Calculated properties

We ran PBEsol+DMFT on tetragonal Sc2RuAl (P4/mmm, No. 123) (under 1.5 GPa) and found that its largest screened d-shell local moment in the paramagnetic phase is 0.000 μB, its largest unscreened (instantaneous) d-shell local moment is 1.446 μB and its effective mass enhancement is 1.024.
When monoclinic GaB4As5 (Cm, No. 8) is calculated with r2SCAN+D4+SOC, the hole effective mass (harmonic mean over directions) is 0.229 m₀.
When tetragonal Sr2MnSnO6 (I4/m, No. 87) is calculated with r2SCAN+rVV10, the highest spin magnetic moment among all atomic sites is 2.612 μB.
We ran r2SCAN+D3(BJ) on A15 V3Ir ((111) biaxial strain, ε_∥ = +3.6%, ε_⊥ = 0) and found that its N(E) within ~0.2 eV of E_F is 0.543 states/eV per atom, its E_strained − E_unstrained is 59.29 meV per atom and its avg. in-plane stress (+ = tension) is 18.31 GPa.
When monoclinic Li3TaO4 (C2/m, No. 12) is calculated with HSE06, the computed electronic band gap is 4.3 eV. Measurements on Li3TaO4 (alloy, Fm-3m) find a band gap of 4.65 eV.
When MoSiGe (P3212) is calculated with r²SCAN, the ρ_calc is 7.694 g/cm³, the mean NN distance is 2.601 Å, the a is 4.692 Å, the lattice parameter c is 6.678 Å and the average Mo-site bond length (10 nearest neighbors) is 2.669 Å.
When cubic Y2PtCu (Fm-3m, No. 225) is calculated with r²SCAN, the bulk modulus B is 98 GPa.
When rhombohedral CdHg2Zn2Se5 (R3m, No. 160) (using the CdHg2Zn2S5 cell parameters) is calculated with r²SCAN (remark: without LO-TO splitting), the highest Γ-point phonon frequency is 270 cm⁻¹.
We ran LDA on orthorhombic VGa (Cmcm, No. 63) (biaxial ε_∥ = +1.5%, (001) plane) and found that its average volume per atom is 14 Å^3/atom.
We ran PET-OMat-S (machine-learned potential) on tetragonal PdNi3Ge2 (P4mm, No. 99) and found that its average volume per atom is 13 Å^3/atom.
When orthorhombic SnSiC (Imm2, No. 44) (using the GeSiC cell parameters) is calculated with HSE06, the N(E) within ~0.2 eV of E_F is 0.112 states/eV per atom.
We ran PET-MAD-S 1.6 (machine-learned potential) on hexagonal Ta3ZrN4 (P-6m2, No. 187) and found that its ΔH_f is -1.4 eV per atom.
We ran PBEsol on tetragonal Au4Ag2ZnCd (I4/mmm, No. 139) (uniaxially strained by +1% along [110]) and found that its average volume per atom is 17 Å^3/atom.
We ran r2SCAN+SOC on tetragonal CaPdAlSi2 (I-4m2, No. 119) (biaxial ε_∥ = +2.4%, (100) plane) and found that its N(E) within ~0.2 eV of E_F is 0.206 states/eV per atom, its E_strained − E_unstrained is 12.57 meV per atom and its avg. in-plane stress (+ = tension) is 4.620 GPa.
When chalcopyrite AgAlTe2 is calculated with DSH, the computed electronic band gap is 2.3 eV. In experiments on it, the band gap is 2.27 eV (300 K, room-temperature measurement quoted from Tell et al.).
When In2GaAsSb2 (P3m1) (-0.75% biaxial strain in the (0001) plane) is calculated with r²SCAN (remark: without LO-TO splitting), the highest Γ-point phonon frequency is 222 cm⁻¹.
When cubic double perovskite Sr2AlNbO6 is calculated with r²SCAN, the ΔH_f is -3.3 eV per atom.
We ran r²SCAN on tetragonal PdAuZn (I4mm, No. 107) (biaxial ε_∥ = +1.5%, (001) plane) and found that its N(E) within ~0.2 eV of E_F is 0.305 states/eV per atom, its Fermi velocity averaged over the Fermi surface is 8.708 10⁵ m/s, its E_strained − E_unstrained is -0.165 meV per atom and its avg. in-plane stress (+ = tension) is -0.141 GPa.
We ran r²SCAN on tetragonal Ti2CuNi3Al2 (P-4m2, No. 115) and found that its ρ_calc is 6.363 g/cm³, its mean NN distance is 2.535 Å, its a is 4.154 Å, its lattice parameter c is 5.888 Å and its average Cu-site bond length (8 nearest neighbors) is 2.557 Å.
When tetragonal MgCd2S3 (I-4m2, No. 119) is calculated with PBEsol, the G_Hill is 17.55 GPa, the E_VRH is 48.00 GPa, the c11 is 90.71 GPa, the c12 is 38.10 GPa and the c13 is 53.78 GPa.
We ran vdW-DF3-opt1 on monoclinic Ag2MgSnS3Se (Cm, No. 8) and found that its ΔH_f is -0.6 eV per atom.
When BaRhSi3 (I4mm) is calculated with PBEsol, the computed electronic band gap is 0.0 eV.
When cubic VPt3 (Pm-3m, No. 221) is calculated with HSE06, the N(E) within ~0.2 eV of E_F is 0.456 states/eV per atom, the spin polarisation in the vicinity of the Fermi level is 51.26 % and the highest spin magnetic moment among all atomic sites is 1.941 μB. In the lab, VPt3 (phase not stated) shows an ordered moment of 1 μB (for V, 1.7 K, atomically ordered).
When Cd2Mg2SSe3 (Amm2) is calculated with HSE06, the computed minimum vertical band gap is 2.494 eV.
When tetragonal Ni5PtCo2 (I4/mmm, No. 139) is calculated with EAM (force field), the average volume per atom is 11 Å^3/atom.
When rhombohedral PbSi3Ge4 (R3m, No. 160) (biaxial ε_∥ = -1.5%, (0001) plane) is calculated with r²SCAN, the wavenumber of the lowest-lying optical phonon at the Brillouin zone centre (negative if imaginary) is 33.67 cm⁻¹.
We ran LDA on cinnabar-type HgSe and found that its ΔH_f is -0.2 eV per atom. Experiment gives HgSe (F-43m) a formation enthalpy of -0.224 eV/atom.
We ran HSE06+BSE on orthorhombic GaNbO4 (Cmcm, No. 63) (using the LuNbO4 cell parameters) and found that its E_b (lowest direct exciton) is 0.736 eV and its index of refraction at 589 nm (excitons included) is 2.063.
When trigonal CsLiTiF6 (P312, No. 149) is calculated with PBEsol, the average volume per atom is 17 Å^3/atom. In the lab, CsLiTiF6 (Pbcn) shows a volume of 15.73 Å³/atom (295 K, diffraction).
We ran optB88-vdW on In5AlP6 (P3m1) and found that its computed minimum vertical band gap is 0.918 eV.
We ran rVV10 on trigonal Ti4S5Te3 (P3m1, No. 156) (using the Sn4S5Te3 cell parameters) and found that its N(E) within ~0.4 eV of E_F is 0.768 states/eV per atom.
We ran optB88-vdW on Rb4HIBr2 (P2/m) and found that its ΔH_f is -1.6 eV per atom.